Computed values

orthorhombic ordered Mg0.75Zn0.25Se in No. 38 ((010) in-plane biaxial strain of +1%) was studied in GGA-PBEsol, where its ε_s equals 8.

cubic Hf3ZrC in No. 221 was studied in GGA-PBEsol, where its ΔH_f equals -0.3 eV/atom.

triclinic YZr4O9 in No. 1 (at 2.5 GPa) was studied in r²SCAN, where its average volume per atom equals 12 Å3/atom.

Within SevenNet-l3i5 (machine-learned potential), ZnHfAs2 in R-3m is found to have a softest optical mode frequency at q = 0 (negative if unstable) of 60.01 cm^-1.

rhombohedral Ba2LaRuO6 in No. 148 ((0001) in-plane biaxial strain of +0.75%) was studied in SevenNet-0 (machine-learned potential) (remark: not the ground state), where its E_strain equals 0.887 meV atom⁻¹ and its direction-averaged in-plane stress σ_ip (positive for tension) equals 1.190 GPa.

tetragonal KCsLiVTe4 in No. 82 was studied in LDA, where its average volume per atom equals 35 Å3/atom.

Within r²SCAN, hcp Cu is found to have an elastic stiffness constant C33 of 287.6 GPa, an elastic stiffness constant C44 of 46.78 GPa, a shear sound speed (polycrystalline) of 2.483 km s⁻¹ and a Debye temperature from elastic constants of 368.0 K. In experiments on Cu (Fm-3m), the transverse speed of sound is 2.325 km/s (polycrystal, 295 K). In experiments on Cu (fcc, Fm-3m), the Debye temperature is 343 K.

Within GGA-PBEsol, rhombohedral TlSbF6 in No. 148 is found to have an effective mass of electrons of 1.02 m_e.